Simulation summary

formula  space group  case  functional  remark  calculated band gap E$_g$ [eV]  measured
WSTe  -  ultrathin sheet, parallel-stacked bilayer, S on top of W  r²SCAN+rVV10  -  0.20  -
GaSe  -  sheet, two layers, parallel, Se over Ga  LDA (VWN)  -  1.42  -
CuAu-ordered GaAlN$_2$  -  (1+1) SL  GW (G₀W₀@PBE)  -  4.33  -
Mg$_3$Sb$_2$As$_4$  P$\bar{4}$3m, cubic  -  vdW-DF-cx  -  0.00  -
bismuth telluride (Bi$_2$Te$_3$)  -  ultrathin sheet, bilayer, 0° twist, Te atop Te  HSE06@PBE  -  1.21  -
lithium magnesium germanate (Li$_2$MgGeO$_4$)  C2/m, monoclinic  -  revPBE+D3(BJ)  -  3.65  Li2MgGeO4 (orthorhombic Pmn2_1, Pmn21): band gap = 5.47 eV (powder, 300 K, diffuse reflectance spectroscopy)
silicon diselenide (SiSe$_2$)  Ibam, orthorhombic  -  DFT-LDA  doubtful: it relaxed to a cell whose proportions differ from the given one's by over 8%  1.36  SiSe2 (phase not stated): band gap = 2.4 eV
SnZrS$_4$  Cmmm, orthorhombic  -  DFT (PBEsol)  -  0.00  -
MnCoPt3Ni3  Pmm2  1 + 1 superlattice  r2SCAN meta-GGA  -  0.00  -
Zn$_2$PBr  -  ultrathin sheet, parallel-stacked bilayer, Br on top of Zn  HSE06 hybrid DFT  -  0.95  -
SnZrSe$_2$S$_2$  Pm, monoclinic  (1+1) SL  DFT (PBEsol)  -  0.00  -
wurtzite gallium nitride  P6$_3$mc, hexagonal  -  GW (G₀W₀@PBE)  -  2.62  band gap = 3.34 eV
Zn$_6$SSe$_5$  Cm, monoclinic  -  HSE06@PBE  -  2.41  -
PtSTe  P3m1, trigonal  -  DFT-LDA  -  0.00  -
Al$_2$AgCuSe$_4$  I$\bar{4}$, tetragonal  (1+1) SL  DFT (PBE)  -  0.85  -
PbGeC$_2$  P6$_3$mc, hexagonal  -  PBE+D3(BJ)  doubtful: the gap is so narrow that the bands may be crossed or inverted  0.05  -
cadmium iodide (CdI$_2$)  -  ultrathin sheet, parallel-stacked bilayer with I directly above non-interfacial I  HSE06@PBE  -  3.20  -
tin disulfide (SnS$_2$)  -  ultrathin sheet, 2L, θ = 180°, S aligned over a deeper S atom  HSE06+D3(BJ)  -  2.29  -
Al$_2$GaInSc$_2$N$_6$  P4mm, tetragonal  (1+1) SL  TPSS  -  0.56  -
MoSeTe  -  ultrathin sheet, bilayer, one layer rotated by 180°, Se directly above Mo  HSE06 hybrid DFT  -  1.16  -
WO3  P4/nmm  -  GW (G₀W₀@PBE)  -  1.13  WO3 (P21/c): band gap = 2.7 eV (indirect)
Sn2Pb2SSe3  Pm  2 + 2 superlattice  DFT-LDA  -  0.38  -
TaNbGa6  Cmmm  1 + 1 superlattice  DFT (PBE)  -  0.00  -
ZnCdSeTe  P3m1  1 + 1 superlattice  HSEsol  -  1.59  -
tungsten ditelluride (WTe$_2$)  -  ultrathin sheet, bilayer, one layer rotated by 180°, Te directly above W  HSE06 hybrid DFT  doubtful: the step to a band edge, which was taken from another method's bands, may not hold here  1.49  -
GeBi2Te4  -  sheet, two layers, parallel, Te over Bi  HSE06@PBE  -  1.08  -
In$_3$Mg$_3$Ge$_2$  Pm, monoclinic  -  r²SCAN+D3(BJ)  -  0.00  -
Zr2NiPtGe2  P-4m2  2 + 2 superlattice  mBJ  -  0.62  -
TaWMo2P4  Pmm2, no. 25  -  DFT (PBE)  -  0.00  -
strontium titanate (SrTiO$_3$)  P4mm, tetragonal  -  GW (G₀W₀@PBE)  doubtful: the step to a band edge, which was taken from another method's bands, may not hold here  3.36  SrTiO3 (Pm-3m): band gap = 3.2 eV (powder, photoelectrochemical photocurrent spectrum)
CdZnMg$_2$Te$_4$  P$\bar{4}$m2, tetragonal  (2+2) SL  HSE06@PBE  -  2.29  -
Zn4TeSeS2  P-4m2, #115  2/2 superlattice  HSE06@PBE  -  1.75  -